DFT results

hybrid DFT (HSE06) predicts that IrSn [R-3m] has a volume of 17.7 Å³/atom. Experimentally, IrSn (P63/mmc) has a volume of 19.05 Å³/atom (diffraction).

rVV10 gives C7Cl5N [Pc] a volume of 17.8 Å³/atom.

PET-MAD-S 1.6 (machine-learned potential) predicts that In5GaAlN7 [R3m] has a volume of 11.5 Å³/atom.

r2SCAN+D3(BJ)-ATM gives C7H5NO5 [P-1] (-0.75% biaxial strain in the (001) plane) a volume of 9.6 Å³/atom. When unstrained C7H5NO5 (P-1) is measured, the volume is 9.91 Å³/atom (120 K, diffraction).

MACE-MPA-0 (machine-learned potential) gives Hf3Zr2VN6 [P3m1] (-1% biaxial strain in the (0001) plane) a volume of 11.2 Å³/atom.

optB86b-vdW gives KNaAl2Ge2 [P4mm] (at 8 GPa) a volume of 20.0 Å³/atom.

DFT (r2SCAN) gives Cd2SnPbAs2Sb2 [P1] a volume of 32.4 Å³/atom.

EAM (force field) gives Cu8AgAu [P2/m] a volume of 13.2 Å³/atom.

hybrid DFT (HSE06) predicts that Ba6InAu [I4/mmm] has a volume of 51.4 Å³/atom.

rVV10 gives HfSnZnN [Cmcm] a volume of 19.3 Å³/atom.

DFT (r2SCAN) gives FeCo9Pt2 [P3m1] a volume of 11.9 Å³/atom.

WC gives K2Pd [P6/mmm] a volume of 28.0 Å³/atom.

PET-OMat-S (machine-learned potential) gives Hf2ZrPd4Ge2Si2 [Immm] a volume of 16.6 Å³/atom.

DFT (PBEsol) predicts that CrO [P42/mmc] (-0.8% biaxial strain in the (001) plane) has a volume of 10.7 Å³/atom.

EAM (force field) gives Au8Ag [I4/mmm] (-0.5% uniaxial strain along [110]) a volume of 17.2 Å³/atom.

r2SCAN+SOC predicts that Ti3SiGe [Cmcm] has a volume of 16.6 Å³/atom.